compound & symmetry & case & functional & remark & volume [Å³ per atom] & expt. \\
\hline
ordered CdS$_{0.75}$Te$_{0.25}$ & Cm & 4 GPa & PET-OMat-S+D3(BJ) (machine-learned potential) & - & 25.3 & - \\
φ-AgIn2 & I4/mcm & +1.2% biaxial strain in the (100) plane & MACE-MPA-0 (machine-learned potential) & - & 23.5 & unstrained AgIn2 (I4/mcm): volume = 22.17 Å³/atom (diffraction) \\
Al$_{2}$N$_{4}$ScY & R$\bar{3}$m & - & DFT (PBEsol) & - & 10.5 & - \\
thortveitite (Sc2Si2O7) & C2/m & -2% biaxial strain in the (001) plane & DFT (PBEsol) & - & 11.3 & unstrained Sc2Si2O7 (C2/m): volume = 11.47 Å³/atom (diffraction) \\
InNaS$_{2}$ & R$\bar{3}$m & - & MACE-MPA-0 (machine-learned potential) & - & 21.5 & volume = 20.76 Å³/atom (diffraction) \\
Ge$_{3}$Ni$_{4}$Pt$_{3}$Si & P3m1 & (0001) plane strained biaxially by +0.8% & r2SCAN meta-GGA & - & 14.2 & - \\
Cu3CTe & Amm2 & - & DFT (PBE) & - & 14.1 & - \\
Br$_{3}$Cs$_{2}$Ge$_{2}$I$_{3}$ & Pmmm & 1.5 GPa & MACE-MPA-0 (machine-learned potential) & - & 37.4 & - \\
HfNbO4 & P-4m2 & pressurized to 1.5 GPa & DFT (PBE) & - & 10.9 & - \\
PSTiW & P$\bar{6}$m2 & - & DFT (PBEsol) & - & 15.3 & - \\
N$_{5}$Nb$_{2}$Ti$_{3}$ & I4/mmm & ε_[100] = +3%, uniaxial & r2SCAN meta-GGA & - & 10.2 & - \\
CoNiO$_{6}$Ti$_{2}$ & R3 & - & PET-OMat-S (machine-learned potential) & not the ground state & 10.5 & - \\